Calculated properties

Crystal	Symmetry	Case	Theory	Remark	Result	experiment
Sn2GeS2Se4	C2/m, No. 12	ultrathin sheet, 1 layer	rVV10	-	formation energy -0.18 eV/atom	-
CuGeAsS	R3m	Ga substituting for Ge, 1 in 13	AM05	doubtful: it includes the strain energy of another functional's geometry	substitution energy -0.73 eV	-
CoY3	Pnma, No. 62	(100) surface, 10.3 Å film	PBEsol	-	surface energy 1.23 J/m2	-
ordered Cs0.25Rb0.25K0.5NaSe	I4mm, No. 107	-	PET-OMat-S (machine-learned potential)	-	shear modulus (Hill average) 9.48 GPa; Young's modulus (Hill average) 24.33 GPa; highest zone-centre vibration of the computed cell 200.9 cm⁻¹; energy of mixing from RbKNa2Se2 and CsKNa2Se2 in the P4mm structure 0.962 meV/atom; Poisson's ratio (Hill average) 0.283; longitudinal speed of sound in a polycrystal 3.196 km/s	-
Sb4STe5	C2/m	sheet, 2 layers	N12-SX	-	electron affinity 3.99 eV	-
HfSc3N4	Cmmm, No. 65	-	r2SCAN	-	lattice constant a 6.376 Å; lattice constant b 9.005 Å; lattice constant c 3.187 Å; density 6.704 g/cm³; mean distance to the nearest neighbour 2.238 Å; mean distance from Sc to its 6 nearest neighbours 2.262 Å	-
Fe2CaBa3O9	P-3m1, No. 164	neutral Ca antisite on the Ba site (site 1 of 2), 30-atom cell	r2SCAN	-	net spin moment of the cell 0.000 μB; largest spin moment on one atom 2.411 μB	-
Se3S5	P1, No. 1	-	HSE03	-	mean electron effective mass 0.63 m_e	-
VW	Pm-3m	Zr substituting for V, 1 in 16	r2SCAN	-	substitution energy 1.61 eV	-
CdPrCsTe3	Cmcm, No. 63	-	PBEsol	-	volume 37.6 Å³/atom	volume = 38.59 Å³/atom (293 K, diffraction)
Fe4LuGe2	P4_2/mnm, No. 136	(100) surface, 7.0 Å film	PBEsol	-	density of states within about 0.2 eV of the Fermi level 0.898 states/eV per atom; spin polarisation near the Fermi level -14.84 %; largest spin moment on one atom 2.030 μB	-
Cs2GeBr5I	I4mm	-	PBEsol	-	elastic constant C44 8.02 GPa; highest zone-centre vibration of the computed cell 215.2 cm⁻¹; Poisson's ratio (Hill average) 0.271; longitudinal speed of sound in a polycrystal 2.041 km/s; transverse speed of sound in a polycrystal 1.145 km/s; elastic Debye temperature 115.9 K	-